NbVO5 (P1) by PBE → calculated largest spacing between adjacent energy levels near the Fermi level 1.738 eV, calculated energy gap between occupied and unoccupied states 1.738 eV
intermetallic VAg3 (Pm-3m) by MACE-MPA-0 (machine-learned potential) → lowest zone-center optical phonon frequency (negative if imaginary) 83.77 cm^-1
B11 TiAg by PET-OMAD-S (machine-learned potential) → ΔE_f -0.07 eV per atom [lab value: formation enthalpy = -3.199 kJ/mol (powder, direct synthesis calorimetry)]
Bi2Te2Se, neutral Bi-on-Te antisite defect in a sheet, 35-atom supercell by HSEsol → calculated largest spacing between adjacent energy levels near the Fermi level 0.915 eV, calculated energy gap between occupied and unoccupied states 0.282 eV, total magnetic moment per cell 1 μ_B, maximum spin magnetic moment on a single atom 0.265 μ_B
InBP2 (R3m), Hg atom occupying an In lattice site, 1/7 substitution by PET-OMat-S (machine-learned potential) → substitutional energy 0.51 eV
HfSnSe4 (hafnium tin selenide) (C2/m), 2D sheet, 2 ML by LDA → valence band maximum below the vacuum level 5.92 eV
SnGe (tin germanide) (Imm2), P atom occupying a Ge lattice site (site 3 of 5), 1/15 substitution by LDA → DOS near E_F (about ±0.4 eV) 0.137 states/eV per atom
NaH (sodium hydride) (Fm-3m) by PBE → low-frequency dielectric constant 10.1
vacancy-ordered double perovskite Rb2SnBr6 (Fm-3m), In substituting for Sn, 1 in 4 by r²SCAN (remark: doubtful) → total magnetic moment per cell 0.496 μ_B, maximum spin magnetic moment on a single atom 0.039 μ_B
CdMnTe2 (P-3m1) by PBE (remark: not the ground state) → volume 26.8 Å³ per atom
intermetallic Ni3In2Bi2 (001) surface (C2/m), 10.2 Å thick layer by PBEsol → surface energy γ 0.70 J/m²
intermetallic CaMg2Bi2, (11-20)-oriented slab, ca. 10 Å thick by PBE → length of lattice vector a 7.721 Å, cell length b 8.296 Å, mean nearest-neighbour distance 2.982 Å, vertical height h between the lowest and highest atoms 7.635 Å
wurtzite ZnS (11-20) surface, 5.8 Å thick layer by r²SCAN+rVV10 → valence band maximum below the vacuum level 6.47 eV [lab value: ZnS (phase not stated): ionisation energy = 7.5 eV]
sylvanite (AuAgTe4), Mn atom occupying an Ag lattice site, 1/4 substitution by PBEsol (remark: doubtful) → substitutional energy -0.15 eV
GeTiO4 (100) surface (Cmmm), 16.2 Å thick layer by PBEsol → E_vac − E_CBM 6.36 eV
ferroelectric LiNbO3 by HSEsol → calculated bandgap 4.84 eV [lab value: band gap = 4.0 eV (trigonal)]